{"formula": "MoW2", "sg": "I4/mmm, no. 139", "case": "on the lattice of NbW2", "xc": "r²SCAN", "density of states within about 0.2 eV of the Fermi energy [states/eV per atom]": 0.479, "mean Fermi speed [10⁵ m/s]": 7.327, "orientationally averaged unscreened plasma frequency [eV]": 7.276, "ħω_p,ab [eV]": 7.282, "bare c-axis plasma frequency ωp,c [eV]": 7.266, "⟨ρλ⟩ (orientational average) [10⁻¹⁶ Ω m²]": 8.537}
{"formula": "MgPdSb", "sg": "F-43m", "case": "on the lattice of MgNiSb", "xc": "revTPSS", "density of states within about 0.2 eV of the Fermi energy [states/eV per atom]": 0.350, "mean Fermi speed [10⁵ m/s]": 9.221}
{"formula": "TiZr2N3", "sg": "I4/mmm, no. 139", "case": "on the lattice of HfZr2N3", "xc": "GGA-PBEsol", "density of states within about 0.2 eV of the Fermi energy [states/eV per atom]": 0.384, "orientationally averaged unscreened plasma frequency [eV]": 6.833, "ħω_p,ab [eV]": 7.678, "bare c-axis plasma frequency ωp,c [eV]": 4.708, "⟨ρλ⟩ (orientational average) [10⁻¹⁶ Ω m²]": 7.896, "resistivity–mean free path product in the basal plane [10⁻¹⁶ Ω m²]": 6.556}
{"formula": "LaNi2P2", "sg": "I4/mmm", "xc": "LDA", "density of states within about 0.2 eV of the Fermi energy [states/eV per atom]": 0.366}
{"formula": "Hf2WCN2", "sg": "P3m1", "xc": "GGA-PBEsol", "density of states within about 0.2 eV of the Fermi energy [states/eV per atom]": 0.499, "VRH shear modulus G [GPa]": 182.8, "Hill Young's modulus EH [GPa]": 453.6, "elastic tensor component C11 [GPa]": 543.0, "elastic tensor component C12 [GPa]": 174.0, "elastic tensor component C13 [GPa]": 108.2}
{"formula": "Mo", "sg": "Im-3m, no. 229", "xc": "LDA", "density of states within about 0.2 eV of the Fermi energy [states/eV per atom]": 0.629, "mean Fermi speed [10⁵ m/s]": 8.084, "orientationally averaged unscreened plasma frequency [eV]": 9.086, "⟨ρλ⟩ (orientational average) [10⁻¹⁶ Ω m²]": 5.641, "measured": "plasma energy = 7.2 eV (295 K, Drude fit); Mo (Im-3m): product of resistivity and mean free path = 7.7 10⁻¹⁶ Ω m² (film, 295 K, by Fuchs' model, Fuchs-Sondheimer fit of resistivity against thickness)"}
{"formula": "rock-salt TaC", "xc": "GGA-PBEsol", "density of states within about 0.2 eV of the Fermi energy [states/eV per atom]": 0.312, "mean Fermi speed [10⁵ m/s]": 9.633, "VRH shear modulus G [GPa]": 229.0, "Hill Young's modulus EH [GPa]": 562.9, "elastic tensor component C11 [GPa]": 775.3, "elastic tensor component C12 [GPa]": 131.6, "measured": "shear modulus = 220 GPa (B1, 300 K), Young's modulus = 560 GPa, C11 = 550 GPa (B1, single crystal, neutron data), C12 = 150 GPa (B1, single crystal, neutron data)"}
{"formula": "LuNi2Sn", "sg": "Fm-3m, no. 225", "case": "on the lattice of LuPd2Sn", "xc": "GGA-PBEsol", "density of states within about 0.2 eV of the Fermi energy [states/eV per atom]": 0.722, "mean Fermi speed [10⁵ m/s]": 4.041, "largest local magnetic moment (spin contribution) [μB]": 0.000}
{"formula": "face-centered cubic Ir", "xc": "r²SCAN", "density of states within about 0.2 eV of the Fermi energy [states/eV per atom]": 0.888, "mean Fermi speed [10⁵ m/s]": 8.115, "VRH shear modulus G [GPa]": 242.9, "Hill Young's modulus EH [GPa]": 600.0, "elastic tensor component C11 [GPa]": 638.7, "elastic tensor component C12 [GPa]": 246.9, "measured": "shear modulus = 209.7 GPa, Young's modulus = 520 GPa (291 K), C11 = 580 GPa (single crystal, 300 K), C12 = 242 GPa (fcc, 298 K)"}
{"formula": "Hf2TiC3", "sg": "P-3m1", "xc": "GGA-PBEsol", "density of states within about 0.2 eV of the Fermi energy [states/eV per atom]": 0.148, "VRH shear modulus G [GPa]": 185.0, "Hill Young's modulus EH [GPa]": 445.6, "elastic tensor component C11 [GPa]": 492.9, "elastic tensor component C12 [GPa]": 125.2, "elastic tensor component C13 [GPa]": 137.4}
{"formula": "VNi3", "sg": "I4/mmm", "case": "on the lattice of NbNi3", "xc": "GGA-PBEsol", "density of states within about 0.2 eV of the Fermi energy [states/eV per atom]": 0.758, "mean Fermi speed [10⁵ m/s]": 2.485, "largest local magnetic moment (spin contribution) [μB]": 0.000}
{"formula": "bcc V", "case": "+0.5% uniaxial strain along [001]", "xc": "GGA-PBE", "density of states within about 0.2 eV of the Fermi energy [states/eV per atom]": 1.800, "mean Fermi speed [10⁵ m/s]": 3.888, "orientationally averaged unscreened plasma frequency [eV]": 8.041, "ħω_p,ab [eV]": 8.060, "bare c-axis plasma frequency ωp,c [eV]": 8.002, "⟨ρλ⟩ (orientational average) [10⁻¹⁶ Ω m²]": 3.510, "measured": "unstrained V (Im-3m): plasma energy = 5.29 eV (from infrared Drude fit, optical), plasma energy = 4.9 eV (295 K, Drude fit), plasma energy = 4.92 eV (from infrared Drude fit, optical)"}
{"formula": "L10 PtZn", "sg": "P4/mmm", "case": "at 7.5 GPa", "xc": "r²SCAN", "density of states within about 0.2 eV of the Fermi energy [states/eV per atom]": 0.198, "mean Fermi speed [10⁵ m/s]": 12.10}
{"formula": "A15 Nb3Si", "sg": "Pm-3n", "xc": "GGA-PBEsol", "density of states within about 0.2 eV of the Fermi energy [states/eV per atom]": 1.249, "VRH shear modulus G [GPa]": 91.69, "Hill Young's modulus EH [GPa]": 238.0, "elastic tensor component C11 [GPa]": 352.3, "elastic tensor component C12 [GPa]": 118.6, "elastic tensor component C44 [GPa]": 77.91}
{"formula": "body-centered cubic K", "xc": "LDA", "density of states within about 0.2 eV of the Fermi energy [states/eV per atom]": 0.734, "mean Fermi speed [10⁵ m/s]": 8.364}
{"formula": "hcp Mg", "case": "+1.5% biaxial strain in the (0001) plane", "xc": "r²SCAN", "density of states within about 0.2 eV of the Fermi energy [states/eV per atom]": 0.394, "mean Fermi speed [10⁵ m/s]": 9.293, "orientationally averaged unscreened plasma frequency [eV]": 7.305, "ħω_p,ab [eV]": 7.220, "bare c-axis plasma frequency ωp,c [eV]": 7.473, "⟨ρλ⟩ (orientational average) [10⁻¹⁶ Ω m²]": 10.73}
{"formula": "TiAl", "sg": "P-3m1", "xc": "GGA-PBE", "density of states within about 0.2 eV of the Fermi energy [states/eV per atom]": 0.773, "mean Fermi speed [10⁵ m/s]": 3.646}
{"formula": "Hf2CN", "sg": "P-6m2, no. 187", "xc": "GGA-PBEsol", "density of states within about 0.2 eV of the Fermi energy [states/eV per atom]": 0.220}
{"formula": "211 MAX phase Nb2AlC", "case": "+3.6% uniaxial strain along [0001], other dimensions held", "xc": "GGA-PBEsol", "density of states within about 0.2 eV of the Fermi energy [states/eV per atom]": 0.413, "strain energy per atom [meV/atom]": 16.66, "axial stress under uniaxial loading (tensile positive) [GPa]": 10.05}
{"formula": "LaAu2B2", "sg": "I4/mmm, no. 139", "xc": "GGA-PBEsol", "density of states within about 0.2 eV of the Fermi energy [states/eV per atom]": 0.316, "orientationally averaged unscreened plasma frequency [eV]": 4.671, "ħω_p,ab [eV]": 4.479, "bare c-axis plasma frequency ωp,c [eV]": 5.032, "⟨ρλ⟩ (orientational average) [10⁻¹⁶ Ω m²]": 15.03, "resistivity–mean free path product in the basal plane [10⁻¹⁶ Ω m²]": 16.54}
{"formula": "Cu3Au-type Pt3Sn", "case": "-1% biaxial strain in the (001) plane", "xc": "r²SCAN+SOC", "density of states within about 0.2 eV of the Fermi energy [states/eV per atom]": 0.281, "mean Fermi speed [10⁵ m/s]": 2.792, "strain energy per atom [meV/atom]": 2.721, "average in-plane stress (tensile positive) [GPa]": -2.661}
{"formula": "HfZrN2", "sg": "P4/nmm, no. 129", "xc": "r²SCAN+rVV10", "density of states within about 0.2 eV of the Fermi energy [states/eV per atom]": 0.296}
{"formula": "TaMo", "sg": "Cmmm, no. 65", "xc": "GGA-PBE", "density of states within about 0.2 eV of the Fermi energy [states/eV per atom]": 0.722, "mean Fermi speed [10⁵ m/s]": 6.488}
{"formula": "anti-rutile Ti2N", "xc": "r²SCAN+SOC", "density of states within about 0.2 eV of the Fermi energy [states/eV per atom]": 0.452}
{"formula": "ZnIn2", "sg": "Fm-3m, no. 225", "xc": "WC", "density of states within about 0.2 eV of the Fermi energy [states/eV per atom]": 0.350}
{"formula": "HfTa3C4", "sg": "P4/mmm, no. 123", "xc": "GGA-PBEsol", "density of states within about 0.2 eV of the Fermi energy [states/eV per atom]": 0.308, "VRH shear modulus G [GPa]": 219.6, "Hill Young's modulus EH [GPa]": 536.2, "elastic tensor component C11 [GPa]": 594.6, "elastic tensor component C12 [GPa]": 230.7, "elastic tensor component C13 [GPa]": 135.2}
{"formula": "Ta3WC2", "sg": "P3m1, no. 156", "xc": "RPBE", "density of states within about 0.2 eV of the Fermi energy [states/eV per atom]": 0.311}
{"formula": "Mn2B", "sg": "I4/mcm, no. 140", "xc": "GGA-PBEsol", "density of states within about 0.2 eV of the Fermi energy [states/eV per atom]": 0.809, "VRH shear modulus G [GPa]": 191.6, "Hill Young's modulus EH [GPa]": 485.3, "elastic tensor component C11 [GPa]": 571.8, "elastic tensor component C12 [GPa]": 248.7, "elastic tensor component C13 [GPa]": 234.0}
{"formula": "RuVN2", "sg": "P-6m2", "case": "on the lattice of TaVN2", "xc": "rVV10", "density of states within about 0.2 eV of the Fermi energy [states/eV per atom]": 0.874, "mean Fermi speed [10⁵ m/s]": 2.770}
{"formula": "LaGa2", "sg": "P6/mmm", "xc": "r²SCAN", "density of states within about 0.2 eV of the Fermi energy [states/eV per atom]": 0.461, "mean Fermi speed [10⁵ m/s]": 5.160, "orientationally averaged unscreened plasma frequency [eV]": 3.847, "ħω_p,ab [eV]": 4.091, "bare c-axis plasma frequency ωp,c [eV]": 3.304, "⟨ρλ⟩ (orientational average) [10⁻¹⁶ Ω m²]": 18.72}
{"formula": "A15 V3Sb", "sg": "Pm-3n", "xc": "GGA-PBE", "remark": "doubtful", "density of states within about 0.2 eV of the Fermi energy [states/eV per atom]": 0.603}
{"formula": "hcp Os", "xc": "PBE+rVV10L", "density of states within about 0.2 eV of the Fermi energy [states/eV per atom]": 0.611, "orientationally averaged unscreened plasma frequency [eV]": 8.380, "ħω_p,ab [eV]": 7.896, "bare c-axis plasma frequency ωp,c [eV]": 9.274, "⟨ρλ⟩ (orientational average) [10⁻¹⁶ Ω m²]": 5.590, "resistivity–mean free path product in the basal plane [10⁻¹⁶ Ω m²]": 6.485}